Relaxed structures from a DFT study of interstitial Fe in Y3Al5O12 (Ia-3d)

They can include metastable forms and reference structures, such as a clean host or a free molecule. Learned potentials proposed many of the starting structures, and made any amorphous part.

A periodic cell (Al20FeO48Y12), relaxed in DD-RSH-CAM with forces of up to 0.14 eV/Å left:
81
Lattice="6.0052 6.0052 -6.0052 6.0052 6.0052 6.0052 6.0052 -6.0052 -6.0052" pbc="T T T"
O 11.586 0.63 -10.278
Al 10.499 0.031 -9.033
O 13.244 2.498 -8.686
O 9.363 1.233 -8.427
Al 12.017 3.017 -7.536
O 8.419 3.387 -7.223
O 7.81 -0.331 -6.625
O 6.549 -4.191 -6.452
O 11.434 1.805 -6.391
O 12.601 4.221 -6.389
Al 9.03 -1.459 -6.039
Y 9.005 1.53 -6.02
Al 9.003 4.533 -6.019
Y 15.009 4.51 -6.023
Al 11.969 0.008 -5.949
O 6.597 1.803 -5.664
O 7.776 5.684 -5.502
O 10.21 -0.321 -5.396
O 13.804 6.375 -5.431
O 8.466 -2.556 -4.815
O 14.426 2.659 -4.804
O 9.586 3.389 -4.807
Y 6.018 -2.942 -4.553
Al 5.996 2.991 -4.517
Y 12.019 3.019 -4.532
O 6.373 -0.563 -4.228
O 12.363 0.604 -4.204
O 11.656 5.425 -4.237
Fe 7.506 7.021 -4.019
O 8.659 1.201 -3.604
O 15.371 4.819 -3.617
O 9.432 7.273 -3.63
O 4.788 2.417 -3.375
O 7.222 3.487 -3.355
O 13.222 8.434 -3.372
Al 3.006 -2.996 -3.002
Al 9.037 -2.954 -3.022
Y 4.511 0.003 -3.007
Al 7.512 0.003 -3.015
Y 10.512 0.004 -3.008
Al 9.052 2.946 -3.01
Al 15.008 3.027 -3.025
Al 10.523 6.03 -3.032
Y 13.512 6.023 -3.023
O 4.795 -2.398 -2.658
O 10.811 2.393 -2.682
O 13.212 3.622 -2.671
Y 7.509 5.544 -2.539
O 8.656 -1.188 -2.407
O 2.641 1.222 -2.441
O 9.508 4.741 -2.385
O 6.371 0.596 -1.803
O 11.656 6.621 -1.816
O 5.509 5.388 -1.739
Y 5.973 2.925 -1.479
Al 11.991 3.037 -1.545
Y 12.014 9.027 -1.51
O 8.438 2.649 -1.21
O 3.585 3.388 -1.241
O 9.599 8.646 -1.212
O 4.213 -0.342 -0.604
O 10.202 0.361 -0.622
O 7.794 6.358 -0.483
O 11.43 4.243 -0.385
Y 2.99 1.555 -0.058
Al 6.004 -0.001 -0.007
Al 11.983 0.021 -0.048
Al 9.012 1.502 -0.007
Al 12.019 6.028 -0.024
Al 9.021 7.519 0.012
Y 9.043 4.482 0.078
O 5.425 1.796 0.361
O 6.578 4.213 0.354
O 11.421 10.219 0.361
O 10.229 6.377 0.586
O 9.59 2.643 1.207
Al 6.004 3.01 1.501
O 8.647 4.808 2.409
O 4.813 3.623 2.641
Al 7.501 6.018 3
O 6.36 5.41 4.193

A periodic cell (Al20FeO48Y12, net moment 2 μB), relaxed in DD-RSH-CAM with forces of up to 0.25 eV/Å left:
81
Lattice="6.0052 6.0052 -6.0052 6.0052 6.0052 6.0052 6.0052 -6.0052 -6.0052" pbc="T T T"
O 11.667 0.454 -10.208
Al 10.501 -0.006 -8.996
O 13.196 2.528 -8.677
O 9.371 1.222 -8.435
Al 11.993 3.02 -7.508
O 8.41 3.357 -7.218
O 7.803 -0.356 -6.604
O 11.403 1.808 -6.366
O 12.623 4.204 -6.364
O 6.511 -4.187 -6.318
Al 9.007 -1.499 -6.009
Al 11.968 0.007 -5.95
Y 9.005 1.505 -6.005
Al 9.033 4.505 -6.036
Y 15.011 4.502 -6.006
O 6.595 1.788 -5.658
O 7.822 5.673 -5.587
O 10.196 -0.356 -5.375
O 13.817 6.366 -5.412
O 8.463 -2.671 -4.816
O 14.432 2.654 -4.781
O 9.612 3.375 -4.808
Y 5.824 -2.755 -4.518
Al 6.006 2.989 -4.518
Y 12.017 3.007 -4.499
Fe 7.48 7.405 -4.439
O 6.37 -0.549 -4.228
O 12.364 0.615 -4.203
O 11.661 5.425 -4.225
O 8.652 1.21 -3.614
O 15.367 4.806 -3.609
O 9.357 7.2 -3.531
O 4.808 2.421 -3.367
O 7.249 3.548 -3.411
O 13.217 8.415 -3.366
Al 9.021 -2.978 -2.978
Y 4.505 0.041 -3.037
Al 7.517 0.013 -3.005
Y 10.507 0.004 -3.004
Al 9.049 2.963 -3.009
Al 15.024 3.039 -3.021
Al 10.521 6 -3.013
Y 13.517 6.014 -3.012
Y 7.511 5.704 -2.661
O 4.751 -2.371 -2.605
O 10.819 2.382 -2.647
O 13.218 3.593 -2.634
O 8.657 -1.191 -2.421
O 2.642 1.223 -2.434
O 9.475 4.731 -2.398
O 6.381 0.583 -1.802
O 11.656 6.625 -1.815
O 5.539 5.404 -1.71
Y 6.099 3.045 -1.49
Al 12.004 3.009 -1.498
Y 12.012 9.001 -1.505
O 8.449 2.576 -1.222
O 3.603 3.417 -1.25
O 9.582 8.655 -1.196
O 4.274 -0.399 -0.627
O 10.219 0.333 -0.585
O 7.77 6.416 -0.519
O 11.415 4.273 -0.42
Y 3.209 1.514 -0.202
Al 6.046 -0.015 -0.016
Al 9.032 1.484 0.007
Y 8.927 4.496 -0.029
Al 12.001 6.04 -0.043
Al 9.014 7.524 0.022
Al 11.99 11.968 -0.035
O 11.425 10.189 0.339
O 5.446 1.79 0.354
O 6.567 4.232 0.435
O 10.216 6.38 0.584
O 9.587 2.649 1.21
Al 5.993 2.995 1.518
O 8.637 4.809 2.42
O 4.79 3.574 2.659
Al 8.983 3.015 3.012
Al 7.498 6.009 2.998
O 6.347 5.411 4.185

A periodic cell (Al20FeO48Y12, charge -1, net moment 1 μB), relaxed in DD-RSH-CAM with forces of up to 0.13 eV/Å left:
81
Lattice="6.0052 6.0052 -6.0052 6.0052 6.0052 6.0052 6.0052 -6.0052 -6.0052" pbc="T T T"
O 11.654 0.297 -10.162
Al 10.503 -0.229 -8.887
O 13.241 2.418 -8.672
O 9.423 1.108 -8.4
Al 11.989 2.958 -7.545
O 8.426 3.38 -7.178
O 7.861 -0.332 -6.615
O 11.448 1.759 -6.379
O 12.568 4.178 -6.399
O 6.708 -4.203 -6.333
Al 9.084 -1.468 -6.031
Y 9.05 1.51 -6.007
Al 9.033 4.514 -5.982
Y 14.99 4.496 -6.006
Al 6.033 5.979 -6.009
Al 12.007 5.983 -6.019
O 6.638 1.831 -5.656
O 13.783 6.31 -5.467
O 10.252 -0.335 -5.403
O 7.821 5.637 -5.406
O 8.543 -2.591 -4.805
O 14.409 2.619 -4.802
O 9.639 3.367 -4.797
Y 6.274 -2.584 -4.552
Al 6.025 3.012 -4.495
Y 12.025 2.995 -4.499
Fe 4.468 -4.244 -4.296
O 6.469 -0.415 -4.247
O 12.376 0.624 -4.186
O 11.667 5.405 -4.206
O 8.691 1.241 -3.599
O 15.33 4.722 -3.582
O 9.392 7.221 -3.588
O 4.82 2.438 -3.361
O 7.241 3.606 -3.38
O 13.101 8.399 -3.189
Y 4.51 -0.035 -3.099
Y 10.512 -0.002 -2.991
Al 7.542 0.086 -2.971
Al 3 2.972 -2.999
Al 9.037 3.018 -3.003
Y 7.544 5.994 -2.962
Al 10.531 6.009 -3.009
Y 13.512 6.005 -2.993
O 4.755 -2.473 -2.672
O 10.818 2.403 -2.626
O 13.221 3.547 -2.636
O 8.614 -1.196 -2.433
O 2.668 1.237 -2.396
O 9.406 4.797 -2.439
O 6.369 0.597 -1.787
O 11.641 6.645 -1.803
O 5.691 5.33 -1.723
Y 6.064 2.978 -1.469
Al 12.01 2.977 -1.463
Y 11.917 8.999 -1.46
O 8.405 2.628 -1.277
O 3.628 3.387 -1.22
O 9.572 8.653 -1.22
O 4.223 -0.363 -0.574
O 10.19 0.287 -0.644
O 7.82 6.345 -0.582
O 11.561 4.357 -0.484
Al 8.965 1.499 -0.063
Y 3.023 1.506 -0.014
Al 6.052 5.973 0.044
Al 12.039 6.099 -0.048
Al 8.993 7.508 -0.011
Y 9.174 4.477 0.064
O 5.445 1.785 0.397
O 6.57 4.208 0.421
O 11.408 10.195 0.362
O 10.263 6.466 0.565
O 8.883 2.679 1.292
Al 6.019 2.996 1.547
O 8.572 4.864 2.501
O 4.786 3.621 2.66
Al 3.025 3.01 3.004
Al 8.814 3.148 3.067
Al 7.489 6.085 3.053
O 6.369 5.451 4.239
